Simulation summary

crystal & space group & system & theory & remark & result & observed \\
\hline
B1 CrN & - & - & PBE & not the ground state & magnetic moment per atom 1.25 Bohr magnetons per atom & - \\
rhombohedral intermetallic Mo$_2$Ru$_3$ & No. 166 & -2% (10$\bar{1}$0) biaxial strain & optB88-vdW & - & DOS near E$_F$ (about ±0.2 eV) 1.236 states/eV per atom; average in-plane stress (tensile positive) -10.16 GPa & - \\
Sr2ZrSnO6 & Fm-3m & - & PBE & - & formation enthalpy -2.77 eV/atom & - \\
double perovskite Cs2NaScCl6 & Fm-3m & - & PBEsol & - & volume per atom 28.2 A^3/atom & - \\
orthorhombic indium sodium selenide (InNa$_3$Se$_2$) & No. 47 & 2 GPa & LDA & doubtful: the k-mesh, or the interpolation on it, may be too coarse & volume per atom 27.1 A^3/atom & - \\
Ca3MgF8 & Cmmm & -3% biaxial strain in the (010) plane, other dimensions held & PBE & - & total energy per atom referenced to zero strain 18.01 meV/atom; average in-plane stress (tensile positive) -7.192 GPa & - \\
hexagonal lithium silver carbide (LiAgC$_{12}$) & No. 191 & - & PBE & - & theoretical density 2.325 g/cm^3; nearest-neighbor distance averaged over all atoms 1.692 Å; a-axis length 4.287 Å & - \\
trigonal Cd$_3$MnAs$_2$I$_2$ & No. 156 & ferromagnetic order & LDA & - & formation enthalpy -0.09 eV/atom & - \\
trigonal rubidium silver bromide (RbAgBr$_2$) & No. 164 & - & PET-OMat-S (machine-learned potential) & - & formation enthalpy -1.09 eV/atom & - \\
orthorhombic ordered In$_{0.75}$Al$_{0.25}$N & No. 25 & - & PBEsol & - & v$_t$ (polycrystal) 3.201 km/s; Debye temperature derived from elastic moduli 441.5 K & - \\
tetragonal cobalt zinc rhodium oxide (CoZnRhO$_4$) & No. 91 & - & PBE+U & - & maximum local spin moment 2.600 μB & - \\
WC-type NbN & - & +1% biaxial (0001) strain at constant perpendicular cell length & LDA+SOC & - & DOS near E$_F$ (about ±0.2 eV) 0.126 states/eV per atom & - \\
monoclinic magnesium tin zinc oxide (MgSnZn$_2$O$_4$) & No. 12 & 12 GPa & HSE06@PBE & - & computed E$_{gap}$ 0.89 eV & - \\
tetragonal molybdenum platinum nickel silicide (MoPt$_2$Ni$_3$Si$_6$) & No. 99 & - & optB88-vdW & - & formation enthalpy -0.33 eV/atom & - \\
PtO & P42/mmc & - & r²SCAN & - & volume per atom 12.9 A^3/atom & volume = 12.34 Å³/atom (diffraction) \\
orthorhombic zinc tin oxide (ZnSnO$_2$) & No. 25 & 2 GPa & PBE0@PBE & - & computed E$_{gap}$ 2.59 eV & - \\
monoclinic AgP$_2$VSe$_6$ & No. 5 & - & HSEsol & - & maximum local spin moment 1.939 μB & - \\
trigonal calcium zinc oxide (CaZnO$_2$) & No. 156 & - & PBEsol & - & formation enthalpy -2.11 eV/atom & - \\
hexagonal TaWSe$_2$Te$_2$ & No. 187 & 2 GPa & PBE & - & DOS near E$_F$ (about ±0.2 eV) 0.526 states/eV per atom & - \\
orthorhombic vanadium molybdenum cobalt silicide (VMoCo$_2$Si$_2$) & No. 31 & +1.5% (001) biaxial strain & PBEsol & - & computed E$_{gap}$ 0.00 eV & - \\
post-perovskite CaRhO$_3$ & - & - & LDA & doubtful: it includes the strain energy of another functional's geometry & formation enthalpy -2.19 eV/atom & - \\
Ba3SrO4 & Pm-3m & +4.5% uniaxial strain along [001] & PBE & - & theoretical density 5.546 g/cm^3; nearest-neighbor distance averaged over all atoms 2.713 Å; minimum distance from O to its nearest neighbors 2.713 Å; d$_{max}$ from O to its first coordination shell 2.866 Å; strain averaged over the two transverse directions -1.081 % & - \\
LaMoN3 & P4mm & - & PBE & - & a-axis length 3.885 Å; lattice parameter c 4.623 Å; theoretical density 6.589 g/cm^3; nearest-neighbor distance averaged over all atoms 2.014 Å & - \\
monoclinic barium strontium titanium oxide (BaSrTi$_2$O$_6$) & No. 8 & - & rigid-ion Morse (force field) & - & relative total energy (P4/mmm phase taken as zero) 0.00 meV/atom & - \\
orthorhombic iron palladium boride (FePdB$_2$) & No. 38 & - & SevenNet-0 (machine-learned potential) & doubtful: it relaxed to a cell whose proportions differ from the given one's by over 8% & formation enthalpy -0.14 eV/atom & - \\
Co5PtNi4 & P3m1 & - & PET-OMat-S (machine-learned potential) & - & G$_{VRH}$ 90.88 GPa; VRH-averaged elastic modulus E 235.9 GPa; stiffness matrix element C11 343.6 GPa; stiffness matrix element C12 144.3 GPa; stiffness matrix element C13 107.4 GPa; stiffness matrix element C33 345.2 GPa & - \\
BiSb3Te6 & Cm & +2% biaxial strain in the (001) plane & PBE+D3(BJ) & doubtful: the k-mesh, or the interpolation on it, may be too coarse & DOS near E$_F$ (about ±0.2 eV) 0.086 states/eV per atom & - \\
tetragonal lanthanum manganese bismuth oxide (LaMnBiO) & No. 129 & 4 GPa & PBEsol & doubtful: the gap is so narrow that the bands may be inverted & directional harmonic mean hole mass ⟨1/m$_h$*⟩⁻¹ 0.438 m0 & - \\
RbAlO2 & Fd-3m & +2.4% biaxial strain in the (001) plane & PBEsol & - & total energy per atom referenced to zero strain 4.666 meV/atom; average in-plane stress (tensile positive) 2.006 GPa & - \\
orthorhombic Mg$_3$ZnSi$_2$O$_8$ & No. 26 & - & PBEsol & - & electron effective mass 0.39 m0 & - \\
Ru & Fm-3m & - & PBEsol & - & v$_t$ (polycrystal) 3.991 km/s; Debye temperature derived from elastic moduli 556.2 K & Ru (P63/mmc): Debye temperature = 600 K (0 K); Ru (hcp, P63/mmc): transverse speed of sound = 3740 m/s, or 3.74 km/s \\
ZrNbO4 & C2/m & - & PBEsol & - & formation enthalpy -3.00 eV/atom & - \\